We ran r²SCAN+rVV10 on Mn3RhTe8 (space group R-3m) and found that its volume is 26.6 Å³/atom. When Sr3Ag2 (space group P4/mbm) is calculated with DFT (r2SCAN), the volume is 34.7 Å³/atom. In the lab, Sr3Ag2 (R-3) shows a volume of 35.54 Å³/atom (diffraction).